Q: What does PET-OMat-S (machine-learned potential) give for an atomically thin sheet of ordered PtSe$_{0.5}$Te$_{0.5}$ (remark: without LO-TO splitting)?
A: The ω$_{max}$(Γ) is 186 cm⁻¹.

Task: estimate the MACE-MPA-0 (machine-learned potential) result for LaMg$_{2}$Al$_{3}$ (P6/mmm) (remark: without LO-TO splitting).
Answer: ω$_{max}$(Γ) 357 cm⁻¹

Q: What does SevenNet-l3i5 (machine-learned potential) give for MgAgZnSi (F$\bar{4}$3m) (remark: without LO-TO splitting)?
A: The ω$_{max}$(Γ) is 223 cm⁻¹.

Task: estimate the DFT (PBEsol) result for ordered Hf$_{0.5}$Ti$_{0.5}$C (P$\bar{6}$m2) (remark: without LO-TO splitting).
Answer: ω$_{max}$(Γ) 690 cm⁻¹

Q: What does DFT (PBE) give for titanium monosilicide (TiSi) (Cmmm) (biaxial ε$_{∥}$ = +1%, (010) plane) (remark: without LO-TO splitting)?
A: The ω$_{max}$(Γ) is 343 cm⁻¹.

Task: estimate the DFT (PBEsol) result for vacancy-ordered double perovskite rubidium hexabromostannate (Fm$\bar{3}$m) (remark: without LO-TO splitting).
Answer: ω$_{max}$(Γ) 211 cm⁻¹

In the lab, AlAs (zinc blende, F-43m) shows a highest zone-centre phonon of 363 cm⁻¹ (Raman).
Q: What does MS2 give for rock salt aluminum arsenide (remark: without LO-TO splitting)?
A: The ω$_{max}$(Γ) is 168 cm⁻¹.

Experimentally, Ge0.25Si0.75 (diamond-type random alloy, Fd-3m) has a highest zone-centre phonon of 502 cm⁻¹ (film, 300 K, Raman scattering).
Q: What does DFT (PBEsol) give for ordered Ge$_{0.25}$Si$_{0.75}$ (P3m1) (remark: without LO-TO splitting)?
A: The ω$_{max}$(Γ) is 490 cm⁻¹.

Q: What does PET-OMAD-S+D3(BJ) (machine-learned potential) give for GaBN$_{2}$ (P$\bar{4}$m2) (remark: without LO-TO splitting)?
A: The ω$_{max}$(Γ) is 933 cm⁻¹.

Task: estimate the SevenNet-0 (machine-learned potential) result for ordered Cd$_{0.1}$Zn$_{0.9}$ (Amm2) (remark: doubtful: it relaxed to a cell whose proportions differ from the given one's by over 8%; without LO-TO splitting).
Answer: ω$_{max}$(Γ) 169 cm⁻¹

Task: estimate the DFT (PBE) result for ordered Si$_{0.75}$Sn$_{0.25}$ (P$\bar{4}$m2) (biaxial ε$_{∥}$ = -1.6%, (001) plane) (remark: without LO-TO splitting).
Answer: ω$_{max}$(Γ) 457 cm⁻¹

Q: What does DFT (PBE) give for GeSiN$_{2}$O (Cc) (remark: without LO-TO splitting)?
A: The ω$_{max}$(Γ) is 962 cm⁻¹.